Computed values

We ran SevenNet-l3i5 (machine-learned potential) on Mn8Ga3Ge (space group Amm2, orthorhombic) and found that its volume is 13 Å³/atom.
We ran r2SCAN+D3(BJ)-ATM+SOC on BaAu2Ga2 (space group I4/mmm, tetragonal) and found that its volume is 23 Å³/atom.
When Mg2SiGeO6 (space group C2/m, monoclinic) is calculated with DFT-HSE06, the volume is 9 Å³/atom.
When Mg3Ir2PtIn3 (space group P-62m) is calculated with DFT-r2SCAN, the volume is 18 Å³/atom.
We ran DFT-PBEsol on Ag5Cu2Au (space group Pmm2, orthorhombic) and found that its volume is 15 Å³/atom.
When Cs3AuGe4 (space group Pmmn) is calculated with DFT-HSE06, the volume is 37 Å³/atom. Experimentally, Cs3AuGe4 (Pmmn) has a volume of 35.69 Å³/atom (diffraction).
We ran DFT-r2SCAN on Mn7CrCo (space group Fmm2, orthorhombic) and found that its volume is 10 Å³/atom.
We ran DFT-r2SCAN on Co3Ga4 (space group R-3m) and found that its volume is 13 Å³/atom.
We ran r2SCAN+D3(BJ) on InGa2Te2Se (space group Cm) and found that its volume is 30 Å³/atom.
When Al2SSe2 (space group Imm2, orthorhombic) is calculated with DFT-HSE06, the volume is 25 Å³/atom.
When chalcopyrite CuInTe2 is calculated with DFT-PBEsol, the volume is 30 Å³/atom. In the lab, it shows a volume of 29.33 Å³/atom (diffraction).
We ran DFT-r2SCAN on In3TaO4 (space group Imm2) and found that its volume is 18 Å³/atom.
We ran rVV10 on ZrPtSSe3 (space group Pm, monoclinic) and found that its volume is 23 Å³/atom.
When VSe2 (space group R3m, rhombohedral) is calculated with r2SCAN+D3(BJ), the volume is 20 Å³/atom.
We ran DFT-PBEsol on V4Co5 (space group I4/mmm, tetragonal) and found that its volume is 11 Å³/atom.
We ran AM05 on Ba2Sr2Bi2S (space group I4/mmm, tetragonal) and found that its volume is 39 Å³/atom.
When Pb3S2Br2 (space group C2/m, monoclinic) is calculated with DFT-HSE06, the volume is 34 Å³/atom.
When UCoAl (space group P-62m) is calculated with DFT-PBEsol, the volume is 16 Å³/atom.
We ran SevenNet-l3i5 (machine-learned potential) on YPt2GaGe (space group P4/nmm, tetragonal) (remark: doubtful: it relaxed to a cell whose proportions differ from the given one's by over 8%) and found that its volume is 19 Å³/atom.
When Ti3MoIr (space group Cmcm, orthorhombic) is calculated with PET-OMat-S (machine-learned potential), the volume is 16 Å³/atom.
When CuAuSn (space group F-43m, cubic) is calculated with DFT-PBEsol, the volume is 19 Å³/atom.
We ran r2SCAN+rVV10 on RhMnSe4 (space group P2/m, monoclinic) and found that its volume is 20 Å³/atom.
We ran PET-OMAD-S (machine-learned potential) on SiGe (space group P4_122, tetragonal) and found that its volume is 21 Å³/atom.
We ran DFT-HSE06 on LaZnGe (space group Cmcm, orthorhombic) and found that its volume is 23 Å³/atom.